Simulation summary

SrPbTi2O6 [P4/mmm] by PET-MAD-S 1.6 (machine-learned potential) => average volume per atom 12.0 A^3/atom
Ca3Al2N4 [C2/c], -2% uniaxial strain along [001] by PBE => average volume per atom 13.4 A^3/atom [observed: unstrained Ca3Al2N4 (C2/c): volume 13.42 Å³/atom (293 K, diffraction)]
CrVS4 [Imma], at 2 GPa by PBE => average volume per atom 17.0 A^3/atom
lonsdaleite Si by EDIP (force field) => average volume per atom 20.0 A^3/atom [observed: Si (Fd-3m): volume 20.02 Å³/atom (300 K, diffraction)]
2H-AuAlO2 [P63/mmc], +0.5% biaxial strain in the (0001) plane by PBEsol => average volume per atom 11.3 A^3/atom
4H-Cu [P63/mmc] by vdW-DF2 => average volume per atom 13.0 A^3/atom [observed: Cu (Fm-3m): volume 11.81 Å³/atom (diffraction)]
Hf3Si3N8 [P-6] by PBEsol => average volume per atom 13.5 A^3/atom
CsCl-type CsBr, at 1 GPa by r2SCAN => average volume per atom 38.3 A^3/atom
Li2SiO3 [Cmc21] by r2SCAN => average volume per atom 9.8 A^3/atom [observed: volume 9.84 Å³/atom (diffraction)]
LiAu2Sb2 [I4/mmm], at 1 GPa by r2SCAN => average volume per atom 24.6 A^3/atom
W2CoSi [F-43m] by PBE => average volume per atom 13.9 A^3/atom
MoSeTe [R3m], -1.2% biaxial strain in the (0001) plane by LDA => average volume per atom 21.7 A^3/atom